First-principles data

Crystal; Space group; System; experiment; Method; Remark; Result
monoclinic Li₃AgC₂O₆; C2/m; at 12 GPa; -; DFT (PBE); doubtful; hole mass (harmonic mean over directions) 1.436 m_e
tetragonal AuIn₄; I4/mmm; -; -; DFT (r2SCAN); -; density of states within about 0.2 eV of the Fermi level 0.368 states/eV per atom
tetragonal CdFe₂O₄; I4₁/amd; -; -; PBEsol+U; -; largest spin moment on one atom 3.924 μB
tetragonal Sr₃Fe₂O₆; I4/mmm; -; formation enthalpy -684.6 kcal/mol (298 K); DFT (LDA); -; formation energy -2.5 eV/atom
trigonal Lu₂AuAlSe₅; P3m1; -; -; RPBE; -; computed band gap 0.0 eV
hexagonal WS₂; P6₃/mmc; -1.2% equibiaxial strain in (0001); -; optB86b-vdW; -; lowest optical phonon at the zone centre (negative if imaginary) 26.36 cm⁻¹
hexagonal SrMg₃; P6₃/mmc; +2.25% equibiaxial strain in (0001); -; DFT (PBE); -; "density of states within about 0.2 eV of the Fermi level 0.710 states/eV per atom; mean in-plane stress, positive in tension 0.710 GPa"
tetragonal Bi₂FeAlO₆; P4/mmm; -; -; DFT (PBE); -; "density of states within about 0.2 eV of the Fermi level 0.323 states/eV per atom; spin polarisation near the Fermi level -58.29 %"
4H-Ge; P6₃/mmc; +3.38% shear, axes [11̄00] and [0001]; unstrained Ge (diamond type, Fd-3m): highest zone-centre phonon 301 cm⁻¹ (Raman scattering); DFT (PBEsol); without LO-TO splitting; highest zone-center phonon frequency 290 cm-1
CsCl-type AuLi; Pm-3m; -; -; PET-OMat-S (machine-learned potential); -; volume 15 Å³/atom
YGaAlN3; P21; -; -; revPBE; doubtful: it includes the strain energy of another functional's geometry; energy relative to the Cc order -0.172 meV/atom
tetragonal Li₃AuBr₄; I4/mmm; -; -; PET-MAD-S 1.6 (machine-learned potential); -; "shear modulus (Hill average) 13.61 GPa; Young's modulus (Hill average) 35.90 GPa; elastic constant C11 71.03 GPa; elastic constant C12 32.89 GPa; elastic constant C13 19.48 GPa; elastic constant C33 36.01 GPa"
monoclinic TaNb₂VO₁₀; Pm; -1.2% [010] uniaxial strain; -; hybrid DFT (HSE06); -; computed smallest direct gap 3.166 eV
monoclinic RuPdNi₂Si₄; Pm; +1.5% [010] uniaxial strain; -; DFT (PBEsol); -; "density of states within about 0.2 eV of the Fermi level 0.273 states/eV per atom; energy relative to the unstrained cell 1.207 meV/atom; uniaxial stress, positive in tension 1.689 GPa"
orthorhombic ZrTiSi₂; Pmn2₁; -1.5% equibiaxial strain in (001); -; PET-OMAD-S (machine-learned potential); -; "energy relative to the unstrained cell 7.020 meV/atom; mean in-plane stress, positive in tension -4.849 GPa"
BiSbSe3; -; sheet, +4% biaxial strain in its plane; -; rev-vdW-DF2; without LO-TO splitting; highest zone-center phonon frequency 174 cm-1
cubic MnGa₂Al; Fm3̄m; -; -; rSCAN; "not the ground state; doubtful: it includes the strain energy of another functional's geometry"; formation energy 0.1 eV/atom
monoclinic Ge₃Si₅; Cm; -1.5% [100] uniaxial strain; -; PET-OMat-S (machine-learned potential); -; lowest optical phonon at the zone centre (negative if imaginary) 77.50 cm⁻¹
orthorhombic NbMo₃Se₈; Pmm2; +1.5% [001] uniaxial strain; -; r²SCAN+D3(BJ); -; computed band gap 0.0 eV
h-BN; P6₃/mmc; -; -; optB88-vdW; doubtful; hole mass (harmonic mean over directions) 0.975 m_e
orthorhombic Ga₄S₃Te₃; Immm; -; -; DFT (LDA); -; density of states within about 0.2 eV of the Fermi level 0.396 states/eV per atom
orthorhombic SbSeI; Pnma; +1% [100] uniaxial strain; -; PBEsol+D3(BJ); doubtful: it includes the strain energy of another functional's geometry; energy relative to the unstrained cell 2.255 meV/atom
orthorhombic BaCaSn₂O₆; Amm2; -; -; SevenNet-l3i5 (machine-learned potential); -; lowest optical phonon at the zone centre (negative if imaginary) -93.56 cm⁻¹
tetragonal AlNbO₄; P4̄m2; -; -; DFT (PBEsol); doubtful; mean electron effective mass 0.67 m_e
rhombohedral MgCdSn₂O₆; R3; +2% [11̄00] uniaxial strain, lateral dimensions fixed; -; DFT (PBEsol); -; "mean distance to the nearest neighbour 2.082 Å; shortest distance from Sn to its first shell of neighbours 2.054 Å; longest distance from Sn to its first shell of neighbours 2.148 Å"
orthorhombic Zr₃N₂O₃; Cmc2₁; -; -; DFT (r2SCAN); -; formation energy -2.9 eV/atom
orthorhombic MgZn₄SSe₄; Imm2; -; -; PET-MAD-S 1.6+D3(BJ) (machine-learned potential); -; "shear modulus (Hill average) 27.93 GPa; Young's modulus (Hill average) 72.98 GPa"
monoclinic ScAl₃O₆; Cm; +1% equibiaxial strain in (100); -; CHGNet 0.3.0+D3(BJ) (machine-learned potential); -; volume 10 Å³/atom
SiO2; P6322; at 4 GPa; SiO2 (P3121) at ambient pressure: volume 12.62 Å³/atom (diffraction); Tersoff (force field); -; volume 16 Å³/atom
orthorhombic RuAuGe₂; Pmn2₁; -; -; PET-OMat-S (machine-learned potential); -; "shear modulus (Hill average) 48.68 GPa; Young's modulus (Hill average) 129.4 GPa; Poisson's ratio (Hill average) 0.330; longitudinal speed of sound in a polycrystal 4.194 km/s; transverse speed of sound in a polycrystal 2.115 km/s; elastic Debye temperature 275.1 K"
Ti2CS2; I4/mmm; -; -; optB88-vdW; doubtful; density of states within about 0.2 eV of the Fermi level 0.247 states/eV per atom
trigonal Ga₂NAs; P3m1; -2.4% equibiaxial strain in (0001); -; DFT (PBE); -; density of states within about 0.2 eV of the Fermi level 0.147 states/eV per atom